Within N12, V2BaO6 [No. 21] is found to have a cell volume per atom of 16 Å³/atom. Within DFT-PBEsol, Li2ScGaSe4 [I-4] is found to have a cell volume per atom of 24 Å³/atom. hexagonal GaInO3 [No. 194] (-2.25% strain applied along the [11-20] axis) was studied in DFT (LDA), where its cell volume per atom equals 11 Å³/atom. Experimentally, unstrained GaInO3 (P63/mmc) has a volume of 11.42 Å³/atom (diffraction). Within DFT (r2SCAN), Fe3SnGe2 [No. 191] is found to have a cell volume per atom of 16 Å³/atom. Within DFT-PBEsol, B2NP [Pmn21] (at 12 GPa) is found to have a cell volume per atom of 8 Å³/atom. AgLiAsCl6 [No. 5] was studied in hybrid DFT (HSE06), where its cell volume per atom equals 28 Å³/atom. Pd2ZrSr [No. 123] ((001) biaxial strain, ε = -1%) was studied in rMS-RPBEl, where its cell volume per atom equals 22 Å³/atom. Within PET-OMAD-S (machine-learned potential), AuInTe2 [P1] (+0.8% biaxial strain in the (001) plane) is found to have a cell volume per atom of 30 Å³/atom. Sr3BaO4 [No. 221] was studied in SevenNet-0 (machine-learned potential), where its cell volume per atom equals 19 Å³/atom. CuAl2-type FeGe2 (-0.8% strain applied along the [001] axis) was studied in PET-OMat-S (machine-learned potential), where its cell volume per atom equals 14 Å³/atom. PbSn4S5 [R-3m] was studied in vdW-DF2, where its cell volume per atom equals 28 Å³/atom. Within BEEF-vdW, MgCa2O3 [No. 164] is found to have a cell volume per atom of 13 Å³/atom. Within DFT-PBEsol, Ba4Ag2AsP [P2/m] is found to have a cell volume per atom of 37 Å³/atom. B1 HfC was studied in PET-MAD-S 1.6 (machine-learned potential), where its cell volume per atom equals 12 Å³/atom. Within DFT (r2SCAN), HfNbInAl [P4mm] is found to have a cell volume per atom of 19 Å³/atom. Within BLYP, PdAgSrGe2 [No. 119] is found to have a cell volume per atom of 23 Å³/atom.